| compound | symmetry | case | measured | theory | remark | result |
|---|---|---|---|---|---|---|
| GeZr₂TiO₈ | C2/m, No. 12 | - | - | DFT (r2SCAN) | doubtful: it includes the strain energy of another functional's geometry | E_form -3.1 eV atom⁻¹ |
| pucherite (BiVO₄) | - | - | BiVO4 (C2/c): bulk modulus = 150 GPa | DFT (PBE) | - | bulk modulus 75 GPa |
| ZrSi2C3 | P3m1 | - | - | SevenNet-0 (machine-learned potential) | - | cell volume per atom 12 Å^3/atom |
| CdMgF4 | Cmmm | - | - | DFT (PBEsol) | - | bulk modulus 94 GPa |
| Au₂O₃I | R3̄m, No. 166 | at p = 8 GPa | - | PET-OMAD-S (machine-learned potential) | - | cell volume per atom 15 Å^3/atom |
| ordered Ga₀.₄Al₀.₆As | I4̄m2, No. 119 | (001)-plane biaxial strain: +1.6%, cell clamped out of plane | - | revPBE+D3(BJ) | - | hole eff. mass (directional harmonic avg.) 0.203 m_0; strain energy 5.825 meV atom⁻¹; average in-plane stress (σ_xx + σ_yy)/2 (tensile > 0) 2.517 GPa |
| HfSiC₂ | P3m1, No. 156 | - | - | DFT (PBE) | - | cell volume per atom 13 Å^3/atom |
| tetragonal BiFeO₃ | - | at p = 2 GPa | BiFeO3 (perovskite): saturation moment per atom = 0.01 μB (in a saturating field, 5 K, weak ferromagnetism of canted antiferromagnet, epitaxial film, SQUID magnetometry) | hybrid DFT (HSE06) | - | magnetic moment 0.0 μB per atom |
| Ga₅AlP₆ | Pm, No. 6 | ε_biax = -3% in the (001) plane | - | HSE06@PBE | - | calculated minimum vertical band gap 1.895 eV |
| high-pressure clinoenstatite (MgSiO₃) | C2/c, No. 15 | - | MgSiO3 (enstatite, Pbca): formation enthalpy = -1548.9 kJ/mol (298 K) | DFT (PBE) | doubtful: it includes the strain energy of another functional's geometry | E_form -2.8 eV atom⁻¹ |
| ordered Cd₀.₅Mg₀.₅SnO₃ | R3, No. 146 | - | - | DFT (PBE) | - | cell volume per atom 13 Å^3/atom |
| zinc-blende CdTe | F4̄3m, No. 216 | -1.6% axial strain in the [001] direction | unstrained CdTe (F-43m): highest zone-centre phonon = 141 cm⁻¹ (Raman scattering) | DFT (PBE) | without LO-TO splitting | top zone-centre optical mode 133 cm⁻¹ |
| ordered Ba₀.₅Sr₀.₅ZrO₃ | Pmm2, No. 25 | -0.5% axial strain in the [010] direction | - | DFT (PBEsol) | - | longest Sr bond length in the first coordination shell 3.193 Å; average transverse strain 0.118 % |
| Bi8Te9 | R-3m | +2.25% uniaxial strain along [11-20] | unstrained Bi8Te9 (R-3m): volume = 34.02 Å³/atom (diffraction) | PBE+D3(BJ) | - | cell volume per atom 34 Å^3/atom |
| BiSbSeTe₂ | C2/m, No. 12 | ordering with C2/m symmetry, 67% of pairs unlike | - | HSE03 | doubtful: it includes the strain energy of another functional's geometry | total energy with respect to the C2/m configuration with 56% unlike-atom pairs 1.230 meV atom⁻¹ |
| CsFe₂SiAs | I4mm, No. 107 | - | - | DFT (PBEsol) | - | density of states within about 0.2 eV of the Fermi energy 0.842 states/eV per atom; degree of spin polarisation around E_F -67.12 %; largest atomic spin magnetic moment 1.338 μ_B |
| Te | Pm3̄m, No. 221 | ε_biax = +0.75% in the (110) plane | unstrained Te (P3221): band gap = 0.33 eV (single crystal, 10 K, absorption edge fitted with exciton theory) | MS2 | - | calculated energy gap 0.0 eV |
| Co₂IrAl | Immm, No. 71 | - | - | PET-OMat-S (machine-learned potential) | - | polycrystalline shear modulus in the Voigt-Reuss-Hill approximation 83.18 GPa; E_Hill 217.8 GPa; ν_VRH 0.309; polycrystalline longitudinal elastic wave velocity v_l 5.201 km s⁻¹; speed of sound (shear waves, polycrystal) 2.734 km s⁻¹; Debye temperature (elastic) 391.4 K |
| ordered Hf₀.₇₅Ti₀.₂₅O₂ | Immm, No. 71 | +3% axial strain in the [100] direction | - | DFT (PBEsol) | - | longest Ti bond length in the first coordination shell 1.996 Å; average transverse strain -0.964 % |
| Cu2MgSiO4 | P-3m1 | - | - | DFT (PBE) | - | E_form -1.3 eV atom⁻¹ |
| NaC | I41/acd | +2.25% biaxial strain in the (001) plane | - | DFT (PBE) | - | strain energy 3.473 meV atom⁻¹; average in-plane stress (σ_xx + σ_yy)/2 (tensile > 0) 1.378 GPa |
| GeTiO₃ | P4mm, No. 99 | - | - | DFT (PBEsol) | without LO-TO splitting | top zone-centre optical mode 822 cm⁻¹ |
| NbWS₂Te₂ | P3m1, No. 156 | -1.5% axial strain in the [112̄0] direction | - | PBE+D3(BJ) | - | a 3.380 Å; c 12.90 Å; density 7.827 g/cm³; average nearest-neighbor distance 2.536 Å; shortest Te nearest-neighbour distance 2.717 Å; longest Te bond length in the first coordination shell 2.785 Å |
| Bi₃ScO₆ | P3m1, No. 156 | - | - | DFT (r2SCAN) | doubtful | hole eff. mass (directional harmonic avg.) 0.679 m_0 |
| ordered Si₁.₅Ge₁.₅N₄ | P6̄, No. 174 | - | - | PET-OMAD-S+D3(BJ) (machine-learned potential) | - | cell volume per atom 11 Å^3/atom |
| anatase TiO₂ | I4₁/amd, No. 141 | (001)-plane biaxial strain: +3%, cell clamped out of plane | unstrained TiO2 (I41/amd): optical gap = 3.2 eV (the edge, not the first allowed direct transition, at room temperature, by optical absorption) | DFT (LDA) | - | calculated energy gap 1.9 eV |
| Li₂InCd | Fm3̄m, No. 225 | - | - | DFT (PBEsol) | - | calculated energy gap 0.0 eV |
| ordered Zn₀.₅Cd₀.₅O | P4/mmm, No. 123 | - | - | DFT (PBEsol) | - | cell volume per atom 11 Å^3/atom |
| Sn₂SO | - | sheet, +1% in-plane biaxial strain | - | HSE06@PBE | - | calculated minimum vertical band gap 2.228 eV |
| ordered Ge₀.₅Si₀.₅O₂ | F4̄3m, No. 216 | - | - | rigid-ion Morse (force field) | - | cell volume per atom 19 Å^3/atom |
| Al₃P₂As | Cc, No. 9 | - | - | GFN1-xTB (tight binding) | - | lowest zone-center optical phonon frequency (negative if imaginary) 72.50 cm⁻¹ |
| PtHg₂ | P4/mmm, No. 123 | -3% axial strain in the [110] direction | - | DFT (PBEsol) | without LO-TO splitting | top zone-centre optical mode 173 cm⁻¹ |